DFT results

crystal  symmetry  case  measured  theory  result
SrPbSi2O6  P4/mmm  -  -  DFT (PBEsol)  computed band gap 1.74 eV
zinc-blende AlP  F-43m  +1.5% biaxial strain in the (001) plane  -  GFN1-xTB (tight binding)  mean atomic volume 21.8 Å3/atom
MnI2  C2/m  -  MnI2 (P-3m1): band gap = 4.4 eV (film, 1 layer, scanning tunnelling microscopy and spectroscopy)  DFT-LDA  computed band gap 0.85 eV
Zn3MgO4  Cm  -  -  rev-vdW-DF2  formation energy -1.53 eV per atom
pyrite-type ruthenium disulfide  Pa3̄  +1.5% biaxial strain in the (001) plane, other dimensions held  -  DFT (r2SCAN)  average nearest-neighbour interatomic distance 2.257 Å; minimum first-shell distance around S 2.201 Å; longest S bond length in the first coordination shell 2.392 Å
CsLaTe2  R-3m  -  -  DFT-LDA  lowest optical phonon frequency at Γ (imaginary shown as negative) 56.90 cm^-1
Na₂FeO₃  Cmc2₁  +0.5% biaxial strain in the (001) plane  -  LDA+U  mean atomic volume 13.4 Å3/atom
w-BN  P63mc  +3% biaxial strain in the (0001) plane, other dimensions held  -  GFN1-xTB (tight binding)  energy difference ΔE with respect to the unstrained lattice 33.03 meV/atom; mean biaxial stress (tension positive) 27.89 GPa